GGA-PBEsol run on U2PdC2 (space group I4/mmm) finished: calculated density = 13.47 g/cc, mean NN distance = 2.191 Å, lattice parameter along the a axis = 3.446 Å, lattice parameter c = 12.59 Å, ⟨d⟩ from the Pd site to its 2 NNs = 2.118 Å
HSE run on Ta4W2Mo3 (space group P-3m1) finished: calculated VBM–CBM gap = 0.00 eV
rVV10 run on C12H14N4O2 (space group P21/c), at 6 GPa finished: mean atomic volume = 7.2 Å³ per atom; vs experiment: C12H14N4O2 (P21/c) at ambient pressure: volume 9.33 Å³/atom (288 K, diffraction)
HISS run on C3H6N2S (space group P2_1/c) (remark: doubtful: the cells may differ in a second way, such as a distortion that only some of them made, so their differences needn't come from the stated change) finished: calculated E_g (direct) = 5.502 eV
HISS run on Ta8Pb (space group I4/mmm) finished: mean atomic volume = 18.6 Å³ per atom
GGA-PBEsol run on MgCd2Zn2O5 (space group I-4m2), (001)-plane biaxial strain: +1.6%, cell clamped out of plane finished: lowest photon energy hν with α ≥ 10 μm⁻¹ = 2.096 eV, reflectance (589 nm) = 14.48 %, refractive index at a wavelength of 589 nm = 2.094, imaginary part of the refractive index at 589 nm = 0.470, refractive index at a wavelength of 193 nm = 1.968, imaginary part of the refractive index at 193 nm = 0.653
TM run on Mg2SnZnO4 (space group P2/m) finished: mean atomic volume = 11.3 Å³ per atom
r²SCAN run on Rb3NaS2 (space group P-4m2) finished: calculated density = 2.673 g/cc, mean NN distance = 3.238 Å, lattice parameter along the a axis = 5.328 Å, lattice parameter c = 7.516 Å, mean first-shell distance at the Rb site = 3.525 Å
PET-OMat-S (machine-learned potential) run on Mg4Ag2Au4InPb (space group P2/m) finished: mean atomic volume = 19.7 Å³ per atom
HSE run on In7AlSb8 (space group Amm2), under uniaxial strain of -1% in the [010] direction finished: calculated VBM–CBM gap = 0.50 eV
rSCAN run on MnCo (space group R-3m) (remark: not the ground state; doubtful) finished: calculated VBM–CBM gap = 0.00 eV
HSE run on Sr3Fe2SnO9 (space group P-3m1) finished: mean density of states in a window of roughly ±0.4 eV centred on E_F = 0.051 states/eV per atom, spin polarisation in the vicinity of the Fermi level = 97.13 %, maximum local spin moment = 3.607 μ_B